DFT results

Formula, Space group, System, experimental value, Theory, Remark, Result
PbFBr, -, two-dimensional crystal, -, LDA, -, directionally averaged hole effective mass (harmonic mean) 0.841 m₀; mean 2D Young's modulus 52.97 N/m
GeClI, Pnma, on the lattice of SnClI, -, LDA, doubtful, directionally averaged hole effective mass (harmonic mean) 0.888 m₀
CH4N2Se, P2_12_12, at 3 GPa, -, r2SCAN+D3(BJ), -, directionally averaged hole effective mass (harmonic mean) 0.914 m₀
C7H7ClN2S, P-1, at 2 GPa, -, rVV10, doubtful, directionally averaged hole effective mass (harmonic mean) 2.718 m₀
Sr2BiTaO6, Fm-3m, -, -, vdW-DF-cx, -, directionally averaged hole effective mass (harmonic mean) 0.351 m₀
NaSbTe2, R3m, -, -, PBEsol, -, directionally averaged hole effective mass (harmonic mean) 0.497 m₀; Voigt–Reuss–Hill shear modulus 14.02 GPa; VRH-averaged elastic modulus E 36.61 GPa; elastic stiffness constant C11 56.67 GPa; elastic stiffness constant C12 21.09 GPa
C12H14Cl4N4O2Pt, P-1, at 3 GPa, -, rVV10, doubtful, directionally averaged hole effective mass (harmonic mean) 3.981 m₀
MoLi2S4, I-42m, -, -, rev-vdW-DF2, -, directionally averaged hole effective mass (harmonic mean) 1.402 m₀
In2O3, Cmc2_1, +3% isotropic strain within the (001) plane, -, HSEsol, doubtful, directionally averaged hole effective mass (harmonic mean) 2.893 m₀
ordered In0.6Ga0.4P0.4As0.6, Cm, -, -, PBEsol, doubtful: the gap is so narrow that the bands may be inverted, directionally averaged hole effective mass (harmonic mean) 0.057 m₀
Ruddlesden–Popper Ti2Sr3O7, I4/mmm, -1.5% isotropic strain within the (110) plane, -, PBEsol, -, directionally averaged hole effective mass (harmonic mean) 1.351 m₀; strain-induced change in total energy 6.065 meV/atom; mean in-plane stress (negative in compression) -4.947 GPa
CuC2N3, Cmcm, [001] axis strained uniaxially by -2%, -, HSE06+D3, doubtful, directionally averaged hole effective mass (harmonic mean) 1.016 m₀
SnSe, I4/m, -, "SnSe (orthorhombic, distorted NaCl, Pnma): hole mass = 0.15 m_e", PBEsol, -, directionally averaged hole effective mass (harmonic mean) 0.267 m₀
ordered In0.2Ga0.8P0.4As0.6, Imm2, -, -, v2-sregTM, -, directionally averaged hole effective mass (harmonic mean) 0.338 m₀
C6H2Br2N2O, P2_12_12_1, at 4 GPa, -, LDA, -, directionally averaged hole effective mass (harmonic mean) 4.176 m₀
RhAgCs2Cl6, Fm-3m, with the lattice vectors of Rb2AgRhCl6, -, OFR2, -, directionally averaged hole effective mass (harmonic mean) 2.821 m₀
InAlPAs, P3m1, +1.5% uniaxial strain along [1-100], -, r2SCAN+D3(BJ), -, directionally averaged hole effective mass (harmonic mean) 0.245 m₀; strain-induced change in total energy 1.690 meV/atom; applied uniaxial stress (σ > 0 for tension) 1.543 GPa
OsCsF6, R-3m, -, -, r2SCAN, doubtful, directionally averaged hole effective mass (harmonic mean) 8.299 m₀
C3H5N3O8, Cmc21, -1% biaxial strain in the (001) plane, -, r2SCAN+rVV10, doubtful, directionally averaged hole effective mass (harmonic mean) 5.352 m₀
InRbI4O12, C2, -0.5% isotropic strain within the (001) plane, -, PBEsol, doubtful, directionally averaged hole effective mass (harmonic mean) 2.387 m₀
MoSe2, P-6m2, -, "MoSe2 (P63/mmc): hole mass = 0.6 m_e (monolayer, 80 K, micro-ARPES)", r2SCAN+D3(BJ), -, directionally averaged hole effective mass (harmonic mean) 1.192 m₀; median photon energy hν for optical transitions 3.864 eV
PbCdMg2SeTe3, Pm, -, -, PBEsol, -, directionally averaged hole effective mass (harmonic mean) 0.773 m₀
Pd2SiS6, C2/m, -, -, LDA, -, directionally averaged hole effective mass (harmonic mean) 1.099 m₀
AuPO2, Pm, -, -, r2SCAN+D3(BJ), doubtful: the gap is so narrow that the bands may be inverted, directionally averaged hole effective mass (harmonic mean) 0.225 m₀
C3H6N8, P-1, +1% isotropic strain within the (001) plane, -, HSE06+D3(BJ), doubtful, directionally averaged hole effective mass (harmonic mean) 2.840 m₀
Ta2AgNaN4, P1, at 8 GPa, -, r2SCAN, -, directionally averaged hole effective mass (harmonic mean) 1.320 m₀
ordered Rb2Se0.25S0.25Te0.5, P2/m, -, -, HSE06, doubtful, directionally averaged hole effective mass (harmonic mean) 2.554 m₀
SiF4, C2/c, -, -, MGGAC, doubtful, directionally averaged hole effective mass (harmonic mean) 6.885 m₀
wurtzite CdTe, P6_3mc, sheared by +3.6% between the [11-20] and [1-100] axes, unstrained CdTe (F-43m): hole mass = 0.72 mₑ (of the heavy hole), rSCAN, -, directionally averaged hole effective mass (harmonic mean) 0.240 m₀; strain-induced change in total energy 1.886 meV/atom; shear stress 0.480 GPa
Au2TlPO4, I-42m, -, -, revTPSS, -, directionally averaged hole effective mass (harmonic mean) 1.075 m₀; median photon energy hν for optical transitions 4.808 eV
C10H10Cl6IN2P, C2/m, -, -, rVV10, doubtful, directionally averaged hole effective mass (harmonic mean) 1.759 m₀
C10H6Tl2F4N4, C2/m, -, -, r2SCAN+D3(BJ), doubtful, directionally averaged hole effective mass (harmonic mean) 2.454 m₀